Simulation summary

compound  space group  expt.  functional  remark  result
BiSbTe4  C2/m  -  r²SCAN  -  density 7.045 g/cm3; ⟨d_NN⟩ 3.100 Å; lattice parameter a 7.136 Å; b 4.599 Å; unit cell dimension c 12.09 Å; conventional unit cell angle β 90.58 deg
Ga3InSb4  R3m  -  PBEsol  -  density 5.596 g/cm3; ⟨d_NN⟩ 2.666 Å; lattice parameter a 4.395 Å; unit cell dimension c 43.16 Å; ⟨d⟩ from the In site to its 4 NNs 2.771 Å
trigonal InAl₂P₃  P3m1, trigonal  -  PBE  -  density 3.204 g/cm3; ⟨d_NN⟩ 2.408 Å; lattice parameter a 3.996 Å; unit cell dimension c 9.807 Å; ⟨d⟩ from the P site to its 4 NNs 2.450 Å
Li8BaSrB4O12  Cmmm  -  PBE  -  density 2.890 g/cm3; ⟨d_NN⟩ 1.669 Å; lattice parameter a 12.63 Å; b 12.99 Å; unit cell dimension c 3.612 Å; ⟨d⟩ from the Ba site to its 6 NNs 2.693 Å
monoclinic CoFe₃  C2/m, monoclinic  -  PBE  -  density 8.848 g/cm3; ⟨d_NN⟩ 2.422 Å; lattice parameter a 4.347 Å; b 2.435 Å; unit cell dimension c 8.105 Å; conventional unit cell angle β 97.71 deg
GeScInTe4  I-4m2  -  PBE  -  density 5.716 g/cm3; ⟨d_NN⟩ 2.950 Å; lattice parameter a 5.960 Å; unit cell dimension c 12.15 Å; ⟨d⟩ from the In site to its 6 NNs 3.028 Å
WN  P63mc  WN (hexagonal, P-6m2): density = 15.94 g/cm³  PBEsol  -  density 14.23 g/cm3; ⟨d_NN⟩ 1.987 Å; lattice parameter a 2.886 Å; unit cell dimension c 6.403 Å; ⟨d⟩ from the W site to its 4 NNs 2.043 Å
SbVP2Cl2  P-6m2  -  PBE+D3(BJ)  -  density 3.890 g/cm3; ⟨d_NN⟩ 2.587 Å; lattice parameter a 3.532 Å; unit cell dimension c 12.07 Å; ⟨d⟩ from the Cl site to its 3 NNs 2.879 Å
triclinic Ga₆P₃As₂Sb  P1, triclinic  -  r²SCAN  -  density 4.846 g/cm3; ⟨d_NN⟩ 2.399 Å; lattice parameter a 3.984 Å; b 6.904 Å; unit cell dimension c 10.53 Å; ⟨d⟩ from the Ga site to its 4 NNs 2.442 Å
rhombohedral BaAl₂HfO₆  R32, rhombohedral  -  PBE  -  density 6.912 g/cm3; ⟨d_NN⟩ 2.016 Å; lattice parameter a 5.401 Å; unit cell dimension c 13.29 Å; ⟨d⟩ from the Ba site to its 3 NNs 2.513 Å
CrSi2  P6422  density = 5 g/cm³ (300 K), a = 4.43, c = 6.363 Å (polycrystal, 97% dense, powder XRD)  PBEsol  -  density 5.168 g/cm3; ⟨d_NN⟩ 2.453 Å; lattice parameter a 4.366 Å; unit cell dimension c 6.316 Å; shortest interatomic distance involving Cr 2.454 Å
cubic TaAl₂  Fm3̄m, cubic  -  PBE  -  density 6.352 g/cm3; ⟨d_NN⟩ 2.712 Å; lattice parameter a 6.263 Å; ⟨d⟩ from the Ta site to its 8 NNs 2.712 Å
face-centered cubic Hf  -  Hf (α, P63/mmc): density = 13.1 g/cm³ (300 K)  PBEsol  doubtful  density 13.78 g/cm3; ⟨d_NN⟩ 3.122 Å; lattice parameter a 4.415 Å; ⟨d⟩ from the Hf site to its 12 NNs 3.122 Å
tetragonal ordered MgS₀.₆Se₀.₄  I4̄m2, tetragonal  -  r²SCAN  -  density 2.604 g/cm3; ⟨d_NN⟩ 2.488 Å; lattice parameter a 4.083 Å; unit cell dimension c 28.74 Å; ⟨d⟩ from the Mg site to its 4 NNs 2.497 Å
orthorhombic CdCl₂  Pnnm, orthorhombic  CdCl2 (R-3m): density = 4.05 g/cm³ (given as relative density)  PBEsol  -  density 4.169 g/cm3; ⟨d_NN⟩ 2.597 Å; lattice parameter a 5.964 Å; b 6.318 Å; unit cell dimension c 3.875 Å; ⟨d⟩ from the Cd site to its 6 NNs 2.623 Å
AlB2-type TiB₂  -  density = 4520 kg/m³ (hexagonal), a = 3.03, c = 3.229 Å (hexagonal)  PBE  -  density 4.499 g/cm3; ⟨d_NN⟩ 1.960 Å; lattice parameter a 3.031 Å; unit cell dimension c 3.224 Å; ⟨d⟩ from the Ti site to its 12 NNs 2.379 Å